trigonal EuZn₂P₂ (space group P-3m1, trigonal) by revPBE+D3 -> magnetic moment 1.40 μB/atom [measured: saturation moment per atom = 1.4 μB (trigonal anti-La2O3 (CaAl2Si2) type, single crystal, in a saturating field, magnetisation versus field)]
monoclinic NaV₂O₄ (space group C2/c, monoclinic) by HSE06 -> magnetic moment 0.43 μB/atom
α-PbAlO(BO₃) by rVV10, Reuss's bound, as under hydrostatic pressure -> bulk modulus 77 GPa
Ti3AlC2 (space group P63/mmc) by HSEsol -> formation energy -0.94 eV/atom
orthorhombic PrLuSe₃ (space group Cmcm, orthorhombic) by vdW-DF2 -> volume 28.7 Å³/atom [measured: volume = 25.67 Å³/atom (193 K, diffraction)]
rhombohedral potassium magnesium carbonate (K₂Mg(CO₃)₂) (space group R-3m, rhombohedral) by r2SCANh -> computed least direct gap 5.96 eV
spessartine (Mn₃Al₂Si₃O₁₂) by PBE0 -> isotropic shear modulus 93.3 GPa, isotropic Young's modulus 238 GPa, isotropic Poisson's ratio 0.276, elastic constant C11 304 GPa, elastic constant C12 113 GPa, elastic constant C13 113 GPa [measured: shear modulus = 93.35 GPa (garnet, 298 K, Hill average from single-crystal constants, resonance), Poisson's ratio = 0.274 (garnet, single crystal, 298 K, Hill average of single-crystal constants, resonance), C11 = 309.5 GPa (spessartite, garnet, single crystal, 298 K, 95 mol% spessartite), C12 = 113.5 GPa (spessartite, garnet, single crystal, 298 K, 95 mol% spessartite)]
spinel LiTi2O4 (space group Fd-3m) by B3LYP -> lattice constant a 8.485 Å [measured: a = 8.405 Å (spinel, 300 K)]